Calculated properties

B4BeCSc3 (P-6)
functional: r2SCAN+rVV10
net magnetization: 0.0 μ_B/atom

IMoS (F-43m)
functional: r2SCAN+D4
volume: 23 Å³ per atom

Li2CrCl4 (lithium chromium chloride) (Cmmm)
functional: GGA-PBE
maximum local moment m_max: 3.35 Bohr magnetons
spontaneous magnetization: 0.00 T
energy of the lowest non-ferromagnetic order relative to the ferromagnetic state: -30 meV per magnetic atom

HgGaI4 (P-1)
functional: optB86b-vdW
net magnetization: 0.0 μ_B/atom

NiCoF6 (P-1)
functional: r2SCAN+U
maximum local moment m_max: 3.05 Bohr magnetons
spontaneous magnetization: 0.00 T
energy of the lowest non-ferromagnetic order relative to the ferromagnetic state: -50.7 meV per magnetic atom

CuFLuSb (P4/nmm)
functional: r2SCAN meta-GGA
formation enthalpy: -1.7 eV atom⁻¹

K2Ti6O13 (potassium titanium oxide) (Cm)
functional: r2SCAN+rVV10
volume: 13 Å³ per atom
measured: K2Ti6O13 (C2/m): volume 12.73 Å³/atom (diffraction)

Cl2SV (Imm2)
functional: r2SCAN+U+rVV10
maximum local moment m_max: 1.25 Bohr magnetons
spontaneous magnetization: 0.00 T
energy of the lowest non-ferromagnetic order relative to the ferromagnetic state: -36 meV per magnetic atom